Computed values

| crystal | symmetry | system | method | remark | result | expt. |
|---|---|---|---|---|---|---|
| Li2RbH3 | Immm | - | DFT-PBEsol | doubtful | electron band mass 0.48 mₑ | - |
| Fr6Se2IBr | P-6m2 | - | DFT-HSE06 | - | computed smallest direct gap 2.163 eV | - |
| HfBi2CdO6 | R3 | on the lattice of MgBi2HfO6 | DFT-HSE06 | - | computed VBM–CBM gap 4.16 eV | - |
| MgCaSrAs2 | Cmc2_1 | - | DFT-r2SCAN | - | density 3.761 g/cc; mean NN distance 2.811 angstrom; cell length a 4.385 angstrom; lattice parameter b 17.03 angstrom; unit cell dimension c 7.140 angstrom; As–neighbour distance averaged over the 6 closest atoms 2.950 angstrom | - |
| AlBN2 | P-4m2 | +1% biaxial strain in the (001) plane | rSCAN | - | E_strained − E_unstrained 2.433 meV per atom; mean in-plane stress (negative in compression) 5.225 GPa | - |
| CO2 | R-3m | at 1.5 GPa | QSGW | - | computed VBM–CBM gap 11.96 eV | - |
| ZnCuYLa | F-43m | - | DFT-HSE06 | - | average DOS within approximately ±0.2 eV of the Fermi level 0.649 states/eV per atom; average electron speed at the Fermi level 4.644 10⁵ m/s; GH 29.61 GPa; aggregate Young's modulus Y (VRH) 75.57 GPa; elastic stiffness coefficient c11 93.78 GPa; elastic stiffness coefficient c12 37.44 GPa | - |
| antiperovskite Sr3PbO | Pm-3m | -1% biaxial strain in the (110) plane | AM05 | - | volume per atom 26.6 Å3/atom | unstrained Sr3PbO (Pm-3m): volume = 27.32 Å³/atom (diffraction) |
| CaMgPtGaO6 | R3 | - | DFT (LDA) | - | heat of formation -2.06 eV/atom | - |
| PtNa2Se2 | Cmc2_1 | - | DFT-PBEsol | - | heat of formation -0.79 eV/atom | - |
| InAu5Ge | P4/mmm | - | DFT-r2SCAN | - | volume per atom 18.8 Å3/atom | - |
| Pb3Ge2Si | Imm2 | on the lattice of Sn3Ge2Si | DFT-HSE06 | - | computed VBM–CBM gap 0.00 eV | - |